Computed values

Compound & Symmetry & Functional & Result & experiment \\
\hline
Ba2ZnV2O8 & P21/c & rev-vdW-DF2 & lattice constant a 7.890 Å; lattice constant b 16.143 Å; lattice constant c 6.178 Å; cell angle β 90.40 degrees & - \\
Tl2O3 (dithallium trioxide) & Ia-3 & r2SCAN0 & lattice constant a 10.467 Å & a = 10.543 Å (avicennite, diffraction) \\
ErSi2 & P6/mmm & r2SCAN0 & lattice constant a 4.039 Å; lattice constant c 3.890 Å & a = 3.78 Å (hexagonal) \\
A15 Ti3Ir & Pm-3n & BLYP & lattice constant a 5.071 Å & a = 5.009 Å (A15) \\
RbTiO(AsO4) & Pna21 & r2SCANh & lattice constant a 13.238 Å; lattice constant b 6.678 Å; lattice constant c 10.735 Å & a = 13.218, b = 6.65, c = 10.761 Å (10 K, diffraction, on the paper's own axes) \\
scheelite-type strontium molybdate(VI) & - & revPBE & lattice constant a 5.525 Å; lattice constant c 12.405 Å & a = 5.36, c = 11.94 Å (scheelite) \\
NdAlO3 & R-3c & PBE0 & lattice constant a 5.328 Å; lattice constant c 12.886 Å & a = 5.322, c = 12.916 Å \\
Cu3Au-type PdCu3 & - & HSE06+D3 & lattice constant a 3.633 Å & a = 3.722 Å (L1_2) \\
spinel cadmium thiochromite & - & PBE+U & lattice constant a 10.388 Å & a = 10.19 Å (spinel) \\
spinel ZnFe2O4 & Fd-3m & PBE+U & lattice constant a 8.548 Å & a = 8.416 Å (spinel) \\
PbFe12O19 (lead hexaferrite) & P63/mmc & MS2 & lattice constant a 5.629 Å; lattice constant c 21.415 Å & a = 5.877, c = 23.02 Å (M-type hexagonal ferrite) \\
cubic perovskite KMnF3 & Pm-3m & r2SCAN+D4 & lattice constant a 4.179 Å & a = 4.19 Å (perovskite, cubic or pseudocubic perovskite cell) \\
SrGa2S4 (strontium gallium sulfide) & Fddd & BLYP & lattice constant a 12.588 Å; lattice constant b 21.184 Å; lattice constant c 21.693 Å & a = 12.222, b = 20.501, c = 20.843 Å (orthorhombic layered, single crystal, 293 K, Fddd setting, single-crystal XRD, on the paper's own axes) \\
DyVO4 (dysprosium orthovanadate) & I41/amd & PBE0 & lattice constant a 7.125 Å; lattice constant c 6.254 Å & a = 7.143, c = 6.313 Å (zircon) \\
Ti3GeC2 MAX phase & - & r²SCAN & lattice constant a 3.091 Å; lattice constant c 17.792 Å & a = 3.087 Å (powder, X-ray diffraction) \\
CrB-type ZrNi & - & r2SCAN+D4 & lattice constant a 3.258 Å; lattice constant b 10.002 Å; lattice constant c 4.039 Å & a = 3.262, b = 9.972, c = 4.103 Å (orthorhombic Cmcm, 300 K, powder XRD, on the paper's own axes) \\